Computed values

Ge₂SeS (space group Pmc2₁)
functional: AMSET without the carriers' screening of phonons (r2SCAN's bands fitted to HSE06's, with spin-orbit coupling)
μh (AMSET, 600 K): 13 cm² V⁻¹ s⁻¹
p-type PF_max (AMSET, 600 K): 14.0 μW/(cm K²)
thermoelectric power from AMSET for 10¹⁹ holes/cm³ at 600 K: 426 uV/K
figure of merit zT at 600 K and optimal hole doping, using an assumed value of κl: 0.50
hole drift mobility along the second-best axis at T = 600 K from AMSET: 12 cm² V⁻¹ s⁻¹
1/τ_POP (holes, pure crystal, 600 K): 129.3 per ps

MnN (manganese mononitride) (space group F4̄3m)
functional: r²SCAN
maximum magnetic moment on an individual atom: 2.84 μ_B
saturation magnetisation μ_0M_s: 0.00 T
abs((N_↑ − N_↓)/(N_↑ + N_↓)) at EF: 0.00 %
E(lowest non-FM order) − E(FM): -151 meV per magnetic atom
measured: MnN (theta-MnN, tetragonally distorted NaCl type, I4/mmm): ordered moment 3.3 μB (for Mn, 300 K, neutron powder diffraction)

In₆HgTe₄ (space group P1̄)
functional: r2SCAN+rVV10
formation energy from the elements: -0.23 eV/atom

SrGaO₄B (space group Ccc2)
functional: HSE06
theoretical lowest direct bandgap: 5.64 eV
theoretical band gap in the presence of spin-orbit coupling: 5.64 eV

BeZnSe₂ (space group I4̄2d)
functional: r²SCAN
bulk modulus K: 72 GPa

dimorphite (tetraarsenic trisulfide) (space group Pnma)
functional: r2SCAN+rVV10
modulus of elasticity in shear: 7 GPa
elastic modulus (E): 17 GPa

theta-Ni2Si (space group P63/mmc)
functional: r²SCAN
rms Fermi velocity: 4.65 10⁵ m/s
plasma energy along the a direction: 5.87 eV
plasma frequency along the b axis: 5.87 eV
c-axis plasma energy ħω_p: 4.58 eV

(202̄1)-oriented OsScGe surface (space group P6̄2m)
functional: r²SCAN
surface energy γ: 2.02 J/m²

Tl₃AsSe₃ (thallium arsenic selenide) (space group Cm)
functional: r2SCAN+rVV10
volume: 30.7 Å^3/atom
measured: Tl3AsSe3 (R3m): volume 28.50 Å³/atom (diffraction)

tetradymite-type Bi₂Te₂Se
functional: r²SCAN
total magnetic moment per atom: 0.00 Bohr magnetons per atom

Ti₆CN₂ (space group P4₂/mnm)
functional: r²SCAN
r2SCAN square-wire resistivity ρ (w = 8 nm, T = 300 K, any SOC correction included): 29.5 μΩ cm
r2SCAN Drude scattering time τ of electrons at room temperature, including any SOC correction: 14.6 fs
r2SCAN Ziman electron-phonon resistivity at 77 K, SOC-corrected where applicable: 2.00 μΩ cm
r2SCAN plasma energy including any spin-orbit correction: 3.40 eV
r2SCAN phonon-limited temperature coefficient of resistivity α at room temperature with any correction for spin-orbit coupling: 0.440 % per K
ρ_max/ρ_min over directions (r2SCAN, SOC-corrected where applicable): 1.84

GaK₃O₃ (space group C2/m)
functional: HSE06
theoretical energy gap: 4.26 eV